Simulation summary

Task: estimate the r²SCAN result for tetragonal Zr4Ru5Sn (No. 123).
Answer: volume 17.1 Å³/atom

Measurements on SiCH2Cl3 (P21/c) find a volume of 19.73 Å³/atom (205 K, diffraction).
Task: estimate the r2SCAN+rVV10 result for SiCH2Cl3 (P21/c).
Answer: volume 18.8 Å³/atom